Computed values

According to PBE+D3(BJ), W$_3$TaS$_2$Se$_6$ (Pm) ([001] axis strained uniaxially by +0.75%) has a maximum distance from S to its first-shell neighbors of 2.427 angstrom and a mean strain normal to the load axis of -0.035 %.
At the DFT-r2SCAN level, manganese thiophosphate (C2/m) (shear strain of +5.4% between the [010] and [100] directions) shows a net magnetization of 0.00 Bohr magnetons per atom.
At the DFT-PBEsol level, BaMn2Sb2 (I4/mmm) (+1.2% uniaxial strain along [110]) (remark: not the ground state) shows a mean strain normal to the load axis of -0.449 %.
At the rev-vdW-DF2 level, Fe$_2$Zr$_2$AsI (R3m) (shear strain of +1.2% between the [1$\bar{1}$00] and [0001] directions) shows a calculated minimum direct band gap of 0.513 eV.
At the PET-OMat-S (machine-learned potential) level, Pb$_2$Au$_3$Ag$_3$ (R3m) shows a volume of 20.8 A^3/atom.
According to DFT-PBE, VZrHfN$_3$ (Imm2) has a volume of 11.3 A^3/atom.
According to PW91, Nb$_2$ZrN$_3$ (P$\bar{3}$m1) has a calculated band gap of 0.00 eV.
According to PBE+D4, a free-standing 2D crystal of GaLiSSe (remark: doubtful: the cell's symmetry or starting geometry may have kept it from a lower structure) has a mean density of states in a window of roughly ±0.2 eV centred on E$_F$ of 1.251 states/eV per atom.
In experiments on unstrained ScNbO4 (monoclinic wolframite-type, P2/c), the band gap is 4.8 eV (powder, UV-vis diffuse reflectance). According to DFT-PBE, scandium orthoniobate (Cmmm) (same cell size and shape as YNbO$_4$) has a calculated minimum direct band gap of 2.122 eV.
At the DFT-PBE level, SnSi$_3$C$_2$Ge$_2$ (Cmm2) shows a formation energy from the elements of 0.37 eV atom⁻¹.
Measurements on FePt3 (phase not stated) find an ordered moment of 3.3 μB (for Fe). According to SCAN, FePt3 (P4/mmm) has a mean density of states in a window of roughly ±0.4 eV centred on E$_F$ of 0.658 states/eV per atom and a highest spin magnetic moment among all atomic sites of 3.571 μB.
According to rev-vdW-DF2, NbWS3Se (P3m1) (-2.4% biaxial strain in the (0001) plane) has a calculated band gap of 0.00 eV.
According to PBEsol0, Al2PAs (P3m1) has a calculated minimum direct band gap of 3.564 eV.
Measurements on TiO2 (rutile, P42/mnm) find a formation enthalpy of -944 kJ/mol, or -3.261 eV/atom (298 K). According to SevenNet-0 (machine-learned potential), titanium(IV) oxide (P3$_1$21) has a formation energy from the elements of -3.05 eV atom⁻¹.
At the optB88-vdW level, Ge$_2$Pb$_5$C$_5$ (P3m1) (under 1 GPa pressure) shows a volume of 19.8 A^3/atom.
At the DFT-PBEsol level, V$_3$ZrSi$_2$Ge$_2$ (Pm) (same cell size and shape as ZrTi$_3$Si$_2$Ge$_2$) shows a net magnetization of 0.00 Bohr magnetons per atom.
According to DFT-PBE, NbVK$_2$O$_6$ (Fm$\bar{3}$m) has a formation energy from the elements of -2.30 eV atom⁻¹.
At the DFT-r2SCAN level, HgNiLaSi (Cmmm) (same cell size and shape as LaNiZnSi) shows a mean density of states in a window of roughly ±0.2 eV centred on E$_F$ of 0.584 states/eV per atom.
According to revPBE, NbSc$_2$SrO$_6$ (R32) has a mean density of states in a window of roughly ±0.2 eV centred on E$_F$ of 0.487 states/eV per atom.
At the PET-OMat-S (machine-learned potential) level, PdMn (P-3m1) shows a formation energy from the elements of 0.00 eV atom⁻¹.
At the DFT (LDA) level, W$_2$Nb$_2$Se$_7$Te (Cm) ((100) plane strained biaxially by +1.5%) (remark: doubtful) shows a mean density of states in a window of roughly ±0.4 eV centred on E$_F$ of 0.459 states/eV per atom.
According to MACE-MPA-0 (machine-learned potential), Fe$_3$C$_2$ (I4/mmm) ((001) plane strained biaxially by +1%) has a volume of 9.2 A^3/atom.
Experimentally, Mo0.25W0.75S2 (alloy, P63/mmc) has an optical gap of 1.9 eV (1 layer, reflectance contrast at room temperature). According to PBE+D3(BJ), ordered Mo$_{0.25}$W$_{0.75}$S$_2$ (Imm2) ([001] axis strained uniaxially by +1.2%) has a calculated minimum direct band gap of 1.540 eV.
At the PBE+D3 level, BP$_2$N (Pmm2) shows a calculated band gap of 0.00 eV.
At the DFT (LDA) level, ordered Sn$_{0.5}$Ge$_{0.5}$S$_2$ (I$\bar{4}$) (remark: doubtful: it relaxed to a cell whose proportions differ from the given one's by over 8%) shows an electron band mass of 0.26 m0.
At the BLYP level, Ge5C3 (P-43m) shows an arithmetic mean of the Voigt and Reuss shear moduli of 90.09 GPa, a Hill-averaged Young's modulus of 207.3 GPa, a C11 of 193.5 GPa, a C12 of 51.38 GPa, a C44 of 105.6 GPa and a Poisson's ratio (Voigt–Reuss–Hill average) of 0.150.
Experiment gives SiO2 (P42/mnm) an optical gap of 8.75 eV (single crystal, 290 K, optical absorption threshold). According to GW (G0W0 from PBE), fluorite-type SiO2 (Fm-3m) has a calculated minimum direct band gap of 3.598 eV.
According to MS2, NbTiBa$_2$O$_6$ (P4/mmm) has a mean density of states in a window of roughly ±0.2 eV centred on E$_F$ of 0.212 states/eV per atom.
According to PET-OMat-S (machine-learned potential), CoFeSi (P$\bar{3}$m1) has a lowest zone-center optical phonon frequency (negative if imaginary) of 183.0 cm^-1.
At the DFT-r2SCAN level, HfNb2N3 (C2/m) (on the lattice of TaNb2N3) shows an avg. NN distance r$_{NN}$ of 2.168 angstrom and a mean bond length between the Hf site and its 6 nearest neighbours of 2.184 angstrom.
At the DFT-PBEsol level, Ni$_3$CoGe$_2$Si$_2$ (Pm) ((001) plane strained biaxially by +0.75%) shows a maximum distance from Ni to its first-shell neighbors of 2.883 angstrom and a (001) out-of-plane strain of -0.739 %.
At the DFT-r2SCAN level, ScB2N3 (P3m1) (on the lattice of AlB2N3) shows a relative permittivity ε$_r$ (electronic contribution, averaged over directions) of 6.936 and an orientationally averaged refractive index in the long-wavelength limit of 2.634.